First-principles data

We ran vdW-DF-cx on CuAu-ordered copper aluminum selenide (+1.6% axial strain along [110] at fixed cross-section) (remark: doubtful: differences from other cells or methods may come from unequal k-meshes, smearings or other settings) and found that its lowest zone-centre optic mode frequency (negative when imaginary) is 54.75 cm^-1.

When tetragonal Hf4PdAl [I422, tetragonal] is calculated with DFT-HSE06, the lowest zone-centre optic mode frequency (negative when imaginary) is 62.67 cm^-1.

When orthorhombic WIrRh2 [Cmcm, orthorhombic] is calculated with DFT-PBEsol, the mean atomic volume is 14 Å^3/atom.

When HfNbGe2 [R-3m] is calculated with BEEF-vdW, the mean density of states in a window of roughly ±0.2 eV centred on EF is 0.585 states/eV per atom and the ⟨vF⟩ is 3.902 10⁵ m/s.

We ran DFT-PBEsol on tetragonal ordered In0.5Al0.5N [I-42d, tetragonal] (-0.5% uniaxial strain parallel to [001]) and found that its mean atomic volume is 13 Å^3/atom.

When orthorhombic ordered CdS0.75Se0.25 [Pmm2, orthorhombic] is calculated with DFT-HSE06, the calculated smallest direct gap is 1.851 eV.

We ran DFT-PBEsol on CaV2O6 [C2/m] (remark: without LO-TO splitting) and found that its maximum zone-center phonon frequency (no LO-TO splitting) is 998 cm^-1. Measurements on it find a highest zone-centre phonon of 958 cm⁻¹ (powder, Raman spectroscopy).

We ran r2SCAN+rVV10 on cubic MgScRhSn [F-43m, cubic] and found that its enthalpy of formation is -0.6 eV per atom.